Within r2SCAN meta-GGA, ordered YGa₀.₂Al₀.₈ (1 0 1) (space group P4/mmm) (film 10.5 angstroms in thickness) is found to have a work function of 3.44 eV.
Within AM05, MgLa₁₄Bi (space group P4/mmm) is found to have a density of states within about 0.4 eV of the Fermi level of 1.461 states/eV per atom.
δ-Al₃Ni₂ was studied in DFT (PBEsol), where its density of states within about 0.4 eV of the Fermi level equals 0.289 states/eV per atom.
alpha-AgAlO₂ was studied in HSEsol, where its calculated widest gap near the Fermi level equals 2.769 eV and its calculated gap between filled and empty levels equals 2.769 eV. In experiments on it, the band gap is 3.2 eV (3-layer polytype, powder, diffuse reflectance).
Cd incorporated on the Ga sublattice (site 1 of 4) in Ga₆P₅Sb (space group Cm) (on 1 of 18 sublattice sites) was studied in TM (remark: doubtful: it includes the strain energy of another functional's geometry), where its substitution energy equals 1.22 eV.
Within DFT (PBEsol), Ta₂NiGe (0 1 0) (space group P2₁/m) (film 3.6 angstroms in thickness) is found to have a density of states within about 0.2 eV of the Fermi level of 0.881 states/eV per atom.
Within DFT (PBEsol), Al incorporated on the Sn sublattice in Pd₂AuSnSb (space group P3m1) (on 1 of 6 sublattice sites) is found to have a density of states within about 0.4 eV of the Fermi level of 0.382 states/eV per atom.
CdHg6SeTe2S4 (space group Cm) was studied in HSE06 hybrid DFT, where its calculated band gap equals 0.00 eV.
Ti4NiAgAl6 (space group Imm2) was studied in optB86b-vdW, where its density of states within about 0.4 eV of the Fermi level equals 0.703 states/eV per atom.
A neutral Se vacancy (site 2 of 6) in Pb₆SnSSe₆ (space group Cm) (42 atoms/cell) was studied in r2SCAN meta-GGA, where its calculated widest gap near the Fermi level equals 0.379 eV and its calculated gap between filled and empty levels equals 0.379 eV.
Ga substituting for Cu in stannite Cu2HgGeS4 (space group I-42m) (1 in 10) was studied in r2SCAN meta-GGA, where its lattice constant a equals 5.583 Å, its lattice constant c equals 10.47 Å, its mean distance from the doped site to its 4 nearest neighbours equals 2.332 Å and its change in volume per atom equals 2.522 %.
Within r2SCAN+rVV10, N substituting for O (5-fold site) in Na2AuCoO4 (space group Amm2) (1 in 16) (remark: not the ground state) is found to have a calculated gap between filled and empty levels of 0.541 eV.